{"compound": "MgBi", "space_group": "P-6m2", "system": "In substituting for Bi, under +1% of biaxial strain in the (0001) plane, 1 in 18", "method": "PET-OMat-S (machine-learned potential)", "substitution energy E_sub [eV]": -0.33}
{"compound": "MoSSe", "space_group": "P-6m2", "system": "Cl substituting for Se, 1 in 8", "method": "HSE06 hybrid DFT", "computed largest gap near EF [eV]": 0.718, "computed highest occupied to lowest unoccupied eigenvalue gap [eV]": 0.000, "net spin magnetisation per cell [μB]": 1, "largest atomic spin magnetic moment [μB]": 0.214, "experiment": "MoSSe (P3m1): optical gap = 1.78 eV (film, 1 layer, 0 K, photoluminescence of the neutral exciton)"}
{"compound": "Sn4S7Se", "space_group": "Pm, No. 6", "system": "Sb incorporated on the Sn sublattice (Sb_{Sn}) (site 4 of 4), 1 out of 8", "method": "r2SCAN+rVV10", "remark": "doubtful: the moment doesn't fit the electron count, so bands are partly filled on this k-mesh", "computed largest gap near EF [eV]": 0.225, "computed highest occupied to lowest unoccupied eigenvalue gap [eV]": 0.000}
{"compound": "Si3As3N", "space_group": "P63/m", "system": "(0001) surface, 7.7 Å film", "method": "HSE06@PBE", "ionization energy [eV]": 5.08}
{"compound": "rock-salt TiN", "space_group": "Fm-3m", "method": "AM05", "density of states N(E) averaged over approximately EF ± 0.4 eV [states/eV per atom]": 0.406}
{"compound": "In5GaSe4S2", "space_group": "Cm, No. 8", "method": "r2SCAN+D3(BJ)", "cell volume per atom [Å³/atom]": 27.7}
{"compound": "La3FeO6", "space_group": "R3", "method": "DFT (PBEsol)", "computed largest gap near EF [eV]": 0.891, "computed highest occupied to lowest unoccupied eigenvalue gap [eV]": 0.891}
{"compound": "PtCuAl4", "space_group": "R-3m", "system": "(11-20) surface, 4.1 Å film", "method": "DFT (PBEsol)", "computed bandgap [eV]": 0.00}
{"compound": "Mg4P2Se", "space_group": "P4/mmm, No. 123", "system": "Cl incorporated on the Se sublattice (Cl_{Se}), 1 out of 4", "method": "r2SCAN meta-GGA", "density of states N(E) averaged over approximately EF ± 0.4 eV [states/eV per atom]": 0.307}
{"compound": "tungsten titanium oxide (WTiO4)", "space_group": "Pmma, No. 51", "system": "(100) face, film 7.9 angstroms in thickness", "method": "optB86b-vdW+U", "density of states N(E) averaged over approximately EF ± 0.2 eV [states/eV per atom]": 0.225}
{"compound": "potassium scandium hafnium oxide (KScHf2O6)", "space_group": "Pmm2, No. 25", "method": "HSE06 hybrid DFT", "computed bandgap [eV]": 5.16}
{"compound": "V2FeCoPd6Ni6", "space_group": "I-42m, No. 121", "method": "vdW-DF-cx", "net magnetization [μB per atom]": 0.52}
{"compound": "(100) B19 MoIr surface", "space_group": "Pmma, No. 51", "system": "film 11.1 angstroms in thickness", "method": "DFT (PBE)", "workfunction [eV]": 4.80}
{"compound": "(11-20) Sn4PbS3Te2 surface", "space_group": "R3m, No. 160", "system": "film 8.6 angstroms in thickness", "method": "PET-OMAD-S (machine-learned potential)", "γ_surf [J/m²]": 0.27}
{"compound": "cesium potassium telluride (CsKTe3)", "space_group": "Cmc2_1, No. 36", "system": "(110) face, film 13.9 angstroms in thickness", "method": "PBE+D3", "remark": "doubtful: it includes the strain energy of another functional's geometry", "γ_surf [J/m²]": 0.26}
{"compound": "La-In compound LaIn3", "space_group": "Pm-3m, No. 221", "system": "(111) face, film 11.1 angstroms in thickness", "method": "DFT (PBE)", "density of states N(E) averaged over approximately EF ± 0.2 eV [states/eV per atom]": 0.632}